Calculated properties

According to DFT (PBEsol), WN (P63mc) has an a-axis length of 2.889 Å, a cell length c of 6.414 Å, a calculated density of 14.17 g/cm3, an avg. NN distance r$_{NN}$ of 1.990 Å, a shortest bond length from W to its first coordination sphere of 1.990 Å and a longest W bond length in the first coordination shell of 2.065 Å. Experiment gives WN (hexagonal, P-6m2) a density of 15940 kg/m³.
At the DFT (PBE) level, hexagonal Al$_{4}$AsPS$_{3}$ (P$\bar{6}$m2) shows a volume per atom of 19.7 Å3/atom.
According to MACE-MPA-0 (machine-learned potential), tetragonal CaVSi (P4/nmm) has a polycrystalline shear modulus in the Voigt-Reuss-Hill approximation of 25.35 GPa, a polycrystalline Young's modulus (Hill) of 66.00 GPa, an elastic constant C$_{11}$ of 75.44 GPa, an elastic constant C$_{12}$ of 51.38 GPa, an elastic constant C$_{13}$ of 41.52 GPa and an elastic constant C$_{33}$ of 80.32 GPa.
At the MS2 level, rhombohedral GaSc$_{3}$O$_{6}$ (R3) shows a calculated bandgap energy of 4.77 eV.
At the PET-OMat-S+D3(BJ) (machine-learned potential) level, orthorhombic CaCdZn$_{2}$O$_{4}$ (Amm2) ((010) in-plane biaxial strain of -1.5%) shows a volume per atom of 14.9 Å3/atom.
According to PET-OMat-S (machine-learned potential), orthorhombic Cs$_{3}$Ti$_{2}$CrF$_{12}$ (Amm2) has a polycrystalline shear modulus in the Voigt-Reuss-Hill approximation of 12.27 GPa and a polycrystalline Young's modulus (Hill) of 31.24 GPa.
At the PBEsol+D3 level, trigonal CdHgSSe (P3m1) (uniaxially strained by -1.6% along [0001]) shows a calculated direct gap E$_{g}$,dir of 0.202 eV.
According to HSE06@PBE, TlCl (Cmcm) (+1% biaxial strain in the (100) plane, other dimensions held) has a calculated bandgap energy of 2.97 eV. Experiment gives unstrained TlCl (Pm-3m) a band gap of 3.2 eV (single crystal, luminescence excitation spectra).
According to DFT (PBE), trigonal Mn$_{2}$TeSe (P3m1) (antiferromagnetic order between adjacent (11$\bar{2}$0) planes) (remark: doubtful: it includes the strain energy of another functional's geometry) has an energy difference ΔE with respect to the ferromagnetically initialised state of -189.1 meV per Mn atom.
At the DFT (PBEsol) level, rhombohedral Ba$_{2}$LaSbO$_{6}$ (R$\bar{3}$) (remark: without LO-TO splitting) shows an ω$_{max}$(Γ) of 708 1/cm.
At the DFT (PBE) level, orthorhombic Hf$_{3}$ZrN$_{2}$ (Amm2) shows an a-axis length of 3.271 Å, a b of 7.565 Å, a cell length c of 7.620 Å, a calculated density of 11.53 g/cm3, an avg. NN distance r$_{NN}$ of 2.242 Å and a shortest bond length from Hf to its first coordination sphere of 2.236 Å.
According to DFT (PBEsol), tetragonal MoB has a volume per atom of 10.2 Å3/atom. In experiments on MoB (I41/amd), the volume is 10.23 Å³/atom (diffraction).
At the SevenNet-0 (machine-learned potential) level, MoHfCN (I-4m2) (remark: without LO-TO splitting) shows an ω$_{max}$(Γ) of 645 1/cm.
According to PBE+D3(BJ), Ta2WMoSe8 (P3m1) (-3% biaxial strain in the (0001) plane) has an a-axis length of 3.253 Å, a cell length c of 25.61 Å, a calculated density of 9.011 g/cm3, an avg. NN distance r$_{NN}$ of 2.545 Å, a shortest bond length from Ta to its first coordination sphere of 2.564 Å and a longest Ta bond length in the first coordination shell of 2.565 Å.
According to DFT (PBEsol), tetragonal Pb$_{2}$ZrSnO$_{6}$ (P4mm) (uniaxially strained by -2.4% along [001]) has an a-axis length of 5.832 Å, a cell length c of 4.087 Å, a calculated density of 8.605 g/cm3, an avg. NN distance r$_{NN}$ of 2.135 Å, a shortest bond length from Zr to its first coordination sphere of 1.974 Å and a longest Zr bond length in the first coordination shell of 2.113 Å.
According to MACE-MPA-0 (machine-learned potential), trigonal ScLuO$_{3}$ (P$\bar{3}$m1) has a polycrystalline shear modulus in the Voigt-Reuss-Hill approximation of 38.73 GPa, a polycrystalline Young's modulus (Hill) of 107.6 GPa, an elastic constant C$_{11}$ of 271.2 GPa, an elastic constant C$_{12}$ of 150.8 GPa, an elastic constant C$_{13}$ of 113.0 GPa and an elastic constant C$_{33}$ of 193.4 GPa.